SrFe2Sb2 [P-3m1], using the SrMn2Sb2 cell parameters by HSE (remark: doubtful: it relaxed to a cell whose proportions differ from the given one's by over 8%) -> DOS near E_F (about ±0.2 eV) 0.286 states/eV per atom, electron spin polarization in an energy window around E_F -29.97 %, largest atomic spin magnetic moment 3.580 Bohr magnetons
L12 trinickel aluminide, +2% [001] uniaxial strain by vdW-DF2 -> DOS near E_F (about ±0.2 eV) 0.968 states/eV per atom, mean carrier speed at the Fermi energy 2.302 10⁵ m/s, electron spin polarization in an energy window around E_F -43.95 %, largest atomic spin magnetic moment 0.247 Bohr magnetons, energy relative to the unstrained structure 1.541 meV per atom, uniaxial stress (tension positive) 2.182 GPa [measured: unstrained Ni3Al (cubic Cu3Au type (L1_2), Pm-3m): ordered moment 0.075 μB (for Ni, magnetisation)]
MoPt [P4/mmm] by GGA-PBEsol -> DOS near E_F (about ±0.2 eV) 0.888 states/eV per atom, mean carrier speed at the Fermi energy 4.547 10⁵ m/s
SrNi3 [R-3m] by PBEsol+U -> DOS near E_F (about ±0.2 eV) 0.993 states/eV per atom, mean carrier speed at the Fermi energy 2.694 10⁵ m/s
NaPVO4 [I-4], using the NaBVO4 cell parameters by DFT-LDA -> DOS near E_F (about ±0.2 eV) 0.564 states/eV per atom, electron spin polarization in an energy window around E_F 100 %, largest atomic spin magnetic moment 2.490 Bohr magnetons
ZrPtAl [P63/mmc] by DFT-LDA -> DOS near E_F (about ±0.2 eV) 0.619 states/eV per atom
Sc2RhZn3 [R-3m] by rSCAN -> DOS near E_F (about ±0.2 eV) 0.704 states/eV per atom
FeCuN [P4/nmm], external pressure of 12 GPa by GGA-PBEsol -> DOS near E_F (about ±0.2 eV) 0.918 states/eV per atom, electron spin polarization in an energy window around E_F -46.18 %, largest atomic spin magnetic moment 1.371 Bohr magnetons
Sc3S2 [R-3m], under uniaxial strain of +2.4% in the [0001] direction, other dimensions fixed by GGA-PBEsol -> DOS near E_F (about ±0.2 eV) 0.967 states/eV per atom, direction-averaged ω_p 2.382 eV, intraband plasma frequency ω_p (E ∥ ab) 2.170 eV, ω_p ∥ c 2.759 eV, ρ_0λ averaged over transport directions 19.66 10⁻¹⁶ Ω m², ρ_0λ within the basal plane 22.06 10⁻¹⁶ Ω m²
TaMoCo4 [F-43m] by DFT-LDA -> DOS near E_F (about ±0.2 eV) 1.734 states/eV per atom
SrPdZn [P-6m2] by r²SCAN -> DOS near E_F (about ±0.2 eV) 0.415 states/eV per atom, mean carrier speed at the Fermi energy 6.968 10⁵ m/s, direction-averaged ω_p 5.261 eV, intraband plasma frequency ω_p (E ∥ ab) 5.738 eV, ω_p ∥ c 4.146 eV, ρ_0λ averaged over transport directions 14.89 10⁻¹⁶ Ω m²
TiCuGaAl [Pmmm], on the lattice of HfCuGaAl by r²SCAN -> DOS near E_F (about ±0.2 eV) 0.459 states/eV per atom, mean carrier speed at the Fermi energy 4.671 10⁵ m/s, direction-averaged ω_p 4.481 eV, ρ_0λ averaged over transport directions 14.28 10⁻¹⁶ Ω m²